DFT results

Al5Ga3As4Sb4 (Pm); PET-MAD-S 1.6 (machine-learned potential); volume: 26.0 Å³/atom
Hf2CN (P4/mmm); DFT (PBE); volume: 12.2 Å³/atom
2H-gallium(III) antimonide; DFT (PBE); volume: 29.9 Å³/atom
WMoC (Pna21); MACE-MPA-0 (machine-learned potential); volume: 12.6 Å³/atom
niobia (Cm); DFT (PBEsol); volume: 12.7 Å³/atom [experiment: Nb2O5 (C2/c): volume = 11.91 Å³/atom (diffraction)]
SrPb2Al3Ge3H3 (R3); DFT (r2SCAN); volume: 19.6 Å³/atom
In4PAs2Sb (Pm); DFT (PBEsol); volume: 29.1 Å³/atom
HfZr2S6 (P-3m1); DFT (PBEsol); volume: 18.4 Å³/atom
BiSb5Se2Te7 (Cm); rev-vdW-DF2; volume: 32.0 Å³/atom
Cu3Ni3SeS5 (P3m1); DFT (r2SCAN); volume: 16.1 Å³/atom
In3Al2As5 (R3m); DFT (PBEsol); volume: 26.0 Å³/atom
Mo2Se3Te (Cm); PET-OMat-S+D3(BJ) (machine-learned potential); volume: 21.0 Å³/atom
CuAg3SO (R3m); MACE-MPA-0 (machine-learned potential); volume: 20.9 Å³/atom
cubic BaSnO3 (Pm-3m); DFT (PBEsol); volume: 14.0 Å³/atom [experiment: volume = 13.87 Å³/atom (diffraction)]
Al4As3P (P-43m); GFN1-xTB (tight binding); volume: 21.5 Å³/atom
Pd2AgSn2 (P3m1); DFT (PBEsol); volume: 19.1 Å³/atom